When BiTaTe4 (P-6m2) is calculated with PBE+D3(BJ), the average volume per atom is 28.3 A^3/atom. We ran PBE+D3(BJ) on VWSSe3 (P3m1) (+1% biaxial strain in the (0001) plane) and found that its DOS within ~0.2 eV of EF is 0.205 states/eV per atom, its DOS spin polarization near EF is -34.32 %, its maximum local spin moment is 0.839 μ_B, its energy relative to the unstrained structure is 2.310 meV per atom and its average in-plane stress (tensile positive) is 2.138 GPa. We ran PET-OMAD-S (machine-learned potential) on AgCuIn intermetallic (R3m) and found that its average volume per atom is 17.0 A^3/atom. We ran PET-MAD-S 1.6+D3(BJ) (machine-learned potential) on SnO2 (P42/nmc) and found that its average volume per atom is 11.3 A^3/atom. When SnO2 (P42/mnm) is measured, the volume is 11.91 Å³/atom (diffraction). We ran SCAN on MnFe4 intermetallic (I4/mmm) (+1% biaxial strain parallel to (001)) and found that its magnetic moment is 2.81 μB per atom. When beta-Si3N4 (+1.2% uniaxial deformation along [1-100]) is calculated with CHGNet 0.3.0 (machine-learned potential), the energy relative to the unstrained structure is 1.148 meV per atom and the axial stress under uniaxial loading (tensile positive) is 2.939 GPa. We ran PBE+U on strontium hafnium titanium oxide (Sr2HfTiO6) (P4/mmm) (-1% uniaxial deformation along [100]) (remark: doubtful) and found that its hole effective mass mh* harmonically averaged over directions is 1.233 mₑ. When InBNAs (R3m) (on the lattice of InBNP) is calculated with PBEsol, the elastic constant C44 is 37.08 GPa.